LiScZn2O4 (Pmmm), on the lattice of LiScMn2O4 by PBEsol -> near-Fermi-level density of states (DOS, window half-width ≈ 0.4 eV) 0.062 states/eV per atom
NaLiTa2O6 (R3) by PBE -> static dielectric constant 49.8
GeSn3O4, 2D form by vdW-DF-cx (remark: doubtful) -> IP 5.00 eV
Co2PtSi6 (P-3m1) by LDA (VWN) -> near-Fermi-level density of states (DOS, window half-width ≈ 0.2 eV) 0.255 states/eV per atom
1T-PtSe2, -0.75% biaxial strain in the (0001) plane by PBE+D3(BJ) -> ε_zz (z normal to the (0001) plane) 1.088 %
CoNi3 (P4/mmm) by WC -> net spin moment 0.91 Bohr magnetons per atom [expt.: CoNi3 (alloy, Fm-3m): saturation moment per atom 0.9625 μB (magnetic induction)]
Cd2Mg6S5Se3 (P3m1), +1.5% biaxial strain in the (0001) plane by PBE0@PBE -> calculated energy gap 3.05 eV
Hf3NbO8 (Amm2) by PBEsol -> ρ 9.802 g/cc, average nearest-neighbor distance 2.048 angstrom, cell length a 3.550 angstrom, lattice parameter b 7.091 angstrom, c-axis lattice parameter 10.18 angstrom, average distance from the Nb site to its 4 nearest neighbors 2.034 angstrom